Computed values

Formula & Symmetry & System & Functional & Remark & Result & experiment \\
\hline
BiCuSeO & P4/nmm, no. 129 & (100) slab, 5.8 Å thick film & GGA-PBEsol & - & WF 4.05 eV & - \\
Mg₄AlSb & R3̄m, no. 166 & Sb_{Mg}⁰ defect (10-fold site), 24-atom supercell, referenced to the pure elements & PBE+D3 & doubtful: it includes the strain energy of another functional's geometry & E_form 0.21 eV & - \\
MoCo2B4 & Immm & (001) surface, 18.5 Å film & MACE-MPA-0 (machine-learned potential) & - & surface energy γ 2.52 J m⁻² & - \\
Co₂AlSi₂ & P3̄m1, no. 164 & (112̄0) slab, 7.8 Å thick film & GGA-PBE & - & average DOS within approximately ±0.2 eV of the Fermi level 0.546 states/eV per atom & - \\
Pt4S4Se3Te & P1 & neutral Pt-on-S antisite (site 2 of 4), 24-atom cell & rev-vdW-DF2 & doubtful: the average over energy may be far from the value at the Fermi level itself, and can even change the other way & average DOS within approximately ±0.4 eV of the Fermi level 0.203 states/eV per atom & - \\
Bi₂Sb₂SeSTe₄ & - & 2D sheet & r²SCAN & - & mean nearest-neighbour (NN) spacing 2.924 Å; thickness t measured between outermost atomic centres 7.143 Å; lattice parameter a 4.238 Å; b 7.379 Å; mean nearest-neighbour (NN) distance of selenium for a coordination number of 6 3.057 Å; mean nearest-neighbour (NN) distance of sulfur for a coordination number of 6 3.015 Å & - \\
Y3AlO6 & Cm & - & GGA-PBEsol & - & computed electronic band gap 3.76 eV & - \\
Sn₂SSe & Pmn2₁, no. 31 & Br_{S} defect, substituted fraction x = 1/8 & r2SCAN+rVV10 & - & substitution energy E_sub 0.47 eV & - \\
HAl5O8 & P63mc & Ge substituting for Al (site 1 of 3), 1 in 10 & WC & doubtful & net spin magnetization integrated over the cell 0.125 μB; largest atomic spin magnetic moment 0.036 μB & - \\
MoAl₁₂ & Im3̄, no. 204 & Mo_{Al}⁰ defect, molybdenum-rich, 26 atoms/cell & GGA-PBEsol & - & E_form 0.52 eV & - \\
AuCu3-type YIn3 & Pm-3m & (111) surface, 5.4 Å film & r²SCAN & - & WF 3.54 eV & - \\
ZrTiN2 & R-3m & neutral Zr vacancy, 28-atom cell, from the pure elements & GGA-PBE & - & E_form 2.34 eV & - \\
tungsten(VI) oxide (WO₃) & P4̄2₁m, no. 113 & Vac_{W}⁰ defect, oxygen-rich, 32 atoms/cell & DFT-LDA & - & E_form 3.44 eV & - \\
1T-chromium ditelluride & - & 2D sheet, 1 ML & r2SCAN+rVV10 & - & total magnetic moment per atom 0.84 μB/atom & - \\
Ti2CGe MAX phase & P63/mmc & Si substituting for C, 25% Si & GGA-PBEsol & - & average DOS within approximately ±0.4 eV of the Fermi level 0.517 states/eV per atom & - \\
Mo₂Se₃Te & Cm, no. 8 & 2D sheet, 2 monolayers & HSE06@PBE & doubtful & ionization potential (IP) 4.69 eV & - \\
Bi₂Br₃I₃ & Cm, no. 8 & - & PBE+D3(BJ) & - & average volume per atom 39.4 A^3/atom & - \\
Ti₃MoN₂ & Imm2, no. 44 & (010) slab, 8.3 Å thick film & r²SCAN & - & surface energy γ 2.00 J m⁻² & - \\
CoNi₂Si₆ & P3̄m1, no. 164 & - & PET-OMat-S (machine-learned potential) & - & average volume per atom 13.1 A^3/atom & - \\
CdZnGeO4 & Pmma & - & r²SCAN & - & average volume per atom 11.7 A^3/atom & - \\
InGaZnO4 & Imma & neutral In-on-Ga antisite, 28-atom cell, from the pure elements & r2SCAN+D4 & - & E_form 0.90 eV & - \\
Al3Ga3Sb2As4 & P3m1 & - & GGA-PBEsol & - & average volume per atom 24.9 A^3/atom & - \\
Pb₂TiSnO₆ & Fm3̄m, no. 225 & - & DFT-LDA & - & ΔH_f -2.28 eV atom⁻¹ & - \\
TaNbC₂ & P6̄m2, no. 187 & (112̄0) slab, 5.6 Å thick film & GGA-PBE & doubtful & average DOS within approximately ±0.2 eV of the Fermi level 0.267 states/eV per atom & - \\
Ge2SiN4 & Pm & - & PET-OMAD-S (machine-learned potential) & - & average volume per atom 11.7 A^3/atom & - \\
Pt₂Ni₃ & - & (100)-cut slab, film thickness ~8 Å, {211}-oriented with respect to the parent cubic axes, Au in place of the outermost Pt & GGA-PBE & - & total magnetic moment per atom 0.52 μB/atom & - \\
GdInN₂ & R3̄m, no. 166 & (112̄0) slab, 5.2 Å thick film & HSE06+D3(BJ) & - & computed electronic band gap 0.22 eV & - \\
AuGaS₂ & R3m, no. 160 & 2D sheet, 4 monolayers & PBE+D3(BJ) & - & mean nearest-neighbour (NN) spacing 2.358 Å; thickness t measured between outermost atomic centres 22.13 Å; mean interlayer spacing ⟨d⟩ 6.263 Å & - \\
MnGa₄ & Im3̄m, no. 229 & Ga_{Mn}⁰ defect, 30-atom supercell & GGA-PBE & - & average nearest-neighbor outward relaxation at the defect site 0.071 Å; largest host-atom relaxation distance 0.074 Å & - \\
AuAsTe₂ & P3m1, no. 156 & (112̄0) slab, 4.7 Å thick film & GGA-PBE & - & E_vac − E_CBM 4.32 eV & - \\
willemite-II silicon nitride & - & In_{Si} defect, substituted fraction x = 1/12 & DFT-LDA & - & lattice parameter a 6.522 Å; average nearest-neighbor distance at the 4-coordinate dopant site 2.051 Å; lattice volume change on a per-atom basis 4.514 % & - \\
BN & Fmm2 & - & HSE & - & computed direct band gap 5.936 eV & BN (hexagonal (layered), P63/mmc): smallest direct gap 6.42 eV (film, 300 K, photocurrent excitation spectroscopy) \\